Computed values

Formula; Symmetry; System; Functional; Result; measured
orthorhombic IrEuSi2; Cmcm, orthorhombic; -; DFT (r2SCAN); "maximum local moment m_max 6.70 μ_B; μ0M 0.00 T; magnitude of the spin polarisation of the Fermi-level density of states 0.0 %; magnetic energy difference ΔE = E_other − EFM (lowest-energy other order) -18 meV per magnetic atom"; -
trigonal Ni3I2O12; P-3, trigonal; -; r2SCAN+U; formation energy -0.52 eV/atom; -
tetragonal Sn2MnO6; P42/mnm, tetragonal; -; r2SCAN+U; ρ 6.43 g/cm^3; -
cubic Bi2Pd; Pa-3, cubic; compare: structure; RPBE; "V0 (RPBE) 27.33 Å³ per atom; formation energy computed using the RPBE functional -0.177 eV/atom"; Bi2Pd (I4/mmm): volume = 24.46 Å³/atom (diffraction)